Simulation summary

## silicon(IV) oxide (space group C2/c)
DFT-HSE06 results
computed direct gap E_g,dir: 7.336 eV
observed: SiO2 (P42/mnm): optical gap = 8.75 eV (single crystal, 290 K, optical absorption threshold)

## ScAl2B3N6 (space group Amm2), on the lattice of GaAl2B3N6
DFT (LDA) results
remark: doubtful
directionally averaged hole effective mass (harmonic mean): 1.653 m0

## EuSn3 (space group P4/mmm)
DFT-PBEsol results
ρ_calc: 8.248 g/cm3
average nearest-neighbour interatomic distance: 3.305 angstrom
cell parameter a: 4.673 angstrom
c: 4.683 angstrom
⟨d_NN⟩ (Eu site, 12-fold coordination): 3.307 angstrom

## Sn2SSe (space group P3m1)
SevenNet-0 (machine-learned potential) results
min. optical phonon freq. at Γ (imag. as negative): 30.92 cm^-1